Computed values

compound & space group & case & theory & remark & result & measured \\
\hline
W2MoSi6 & C222 & - & GGA-PBE & without LO-TO splitting & ω_max(Γ) 411 cm-1 & - \\
Al5Au2 & I4/mmm & under 8 GPa & LDA & - & density of electronic states g(E) within roughly 0.2 eV on either side of the Fermi level 0.326 states/eV per atom & - \\
NbTa2VS8 & Pmmm & under biaxial strain of -3% in the (001) plane & r²SCAN & - & density of electronic states g(E) within roughly 0.4 eV on either side of the Fermi level 0.430 states/eV per atom; spin polarisation near the Fermi level 21.32 %; maximum local spin moment 1.434 μB & - \\
YIn2GaO6 & R3 & - & r²SCAN & - & average volume per atom 12.2 A^3/atom & - \\
zinc-blende aluminum phosphide & - & uniaxial strain ∥ [110]: -3% & r²SCAN+D3(BJ) & - & lowest zone-center optical phonon frequency (negative if imaginary) 447.9 cm-1 & - \\
AlScN2 & R-3m & at the lattice parameters of InAlN2 & LDA & - & bulk modulus K 174 GPa & - \\
GeSiN2O & Cc & ε_biax = +1.5% in the (001) plane, all other strains zero & GGA-PBEsol & - & avg. NN distance r_NN 1.705 Å; distance from oxygen to the closest atom in its first coordination shell 1.635 Å; largest O–ligand distance in the first coordination shell 1.777 Å & - \\
hafnium oxydifluoride & P4/mmm & under 3 GPa & MACE-MPA-0 (machine-learned potential) & - & average volume per atom 16.9 A^3/atom & - \\
ZrSSe & - & sheet & GFN1-xTB (tight binding) & - & average two-dimensional elastic modulus E_2D 45.16 N/m & - \\
copper cobalt tin sulfide & Fmm2 & uniaxial strain ∥ [010]: +3% & r²SCAN & - & average volume per atom 19.6 A^3/atom & unstrained Cu2CoSnS4 (I-42m): volume = 19.63 Å³/atom (diffraction) \\
HfPbO2S & P4/mmm & under 12 GPa & GGA-PBE & - & average volume per atom 16.2 A^3/atom & - \\
Hf2Si3C5 & P3m1 & ε_biax = +3% in the (11-20) plane, all other strains zero & GGA-PBEsol & doubtful & static relative permittivity 16.6 & - \\
Al2InSc2N5 & R-3m & under biaxial strain of -1.2% in the (11-20) plane & GGA-PBE & doubtful & electron effective mass m* 0.42 mₑ & - \\
Ge3Si3N8 & P-6 & under biaxial strain of +2.4% in the (11-20) plane & PET-OMat-S (machine-learned potential) & - & average volume per atom 12.0 A^3/atom & - \\
GaIn3Te4 & - & atomically thin sheet, under an in-plane biaxial strain of -1.5% & GLLB-SC & - & theoretical electronic band gap 2.35 eV & - \\
In4ZnMgO8 & F-43m & - & r²SCAN & - & average volume per atom 12.8 A^3/atom & - \\
GaIn5P6 & P-4m2 & uniaxial strain ∥ [001]: +2% & vdW-DF-cx & - & strain-induced change in total energy 1.863 meV/atom; tension-positive uniaxial stress 1.213 GPa & - \\
Ti2TaHfSi4 & Pmm2 & under 6 GPa & RPBE & - & density of electronic states g(E) within roughly 0.2 eV on either side of the Fermi level 0.565 states/eV per atom & - \\
Zn3Hg2SeTe4 & Imm2 & ε_biax = +3% in the (001) plane, all other strains zero & PET-OMat-S (machine-learned potential) & - & strain-induced change in total energy 14.18 meV/atom; mean biaxial stress (tension positive) 2.274 GPa & - \\
rock-salt zirconium nitride & Fm-3m & - & GGA-PBE & - & average volume per atom 12.2 A^3/atom & volume = 11.99 Å³/atom (diffraction) \\
AlGa2P2As & P3m1 & - & GW (G0W0@PBE) & - & theoretical electronic band gap 2.02 eV & - \\
Ti7HfSi8 & Pm & uniaxial strain ∥ [100]: -0.8% & GGA-PBE & - & average volume per atom 15.2 A^3/atom & - \\
ZrHf3S4Se4 & P3m1 & under biaxial strain of +0.8% in the (0001) plane & PBE+D3(BJ) & - & electron effective mass m* 0.54 mₑ & - \\
P-copper tungsten sulfide & - & under biaxial strain of -3% in the (001) plane & PBE+D3(BJ) & - & average volume per atom 20.1 A^3/atom & - \\
SnGeS2 & Cmc21 & - & HSE06@PBE & - & theoretical electronic band gap 1.28 eV & - \\
Sb2Sr2MgFe2O8 & I4/mmm & - & PBE+D3(BJ) & - & maximum local spin moment 2.234 μB & - \\
PbAg2GeS4 & C2/m & - & PET-OMat-S (machine-learned potential) & - & ΔE_f -0.16 eV per atom & PbAg2GeS4 (phase not stated): formation enthalpy = -303.6 kJ/mol (298 K, saturated solid solution based on the compound, extrapolated from 240-290 C, EMF) \\
BiSbTe3 & R3m & - & HSE & - & theoretical smallest direct gap 0.332 eV & - \\
cobalt monoboride & Pnma & - & LDA & - & unit-cell parameter a 5.038 Å; lattice constant b 3.032 Å; c-axis lattice parameter 3.856 Å; crystallographic density D_x 7.865 g/cc; avg. NN distance r_NN 1.939 Å; distance from boron to the closest atom in its first coordination shell 1.833 Å & a = 5.247, b = 3.045, c = 3.954 Å (Guinier powder XRD, on the paper's own axes), density = 7.25 g/cm³ (single crystal, 291 K, specific gravity) \\
8H-ZnS & P63mc & at 8 GPa & HSE06@PBE & - & theoretical electronic band gap 3.87 eV & ZnS (8H, P63mc) at ambient pressure: band gap = 3.83 eV \\
3C-SiC & F-43m & +2% biaxial strain in the (111) plane & GGA-PBEsol & - & average volume per atom 10.7 A^3/atom & unstrained SiC (F-43m): volume = 10.35 Å³/atom (diffraction) \\
Au3Pd & Pm-3m & at the lattice parameters of NiAu3 & PET-OMat-S (machine-learned potential) & - & shear modulus (VRH average) 35.91 GPa; aggregate Young's modulus Y (VRH) 101.8 GPa; elastic stiffness c11 228.5 GPa; elastic stiffness c12 192.5 GPa; elastic stiffness c44 56.85 GPa; ν_VRH 0.417 & - \\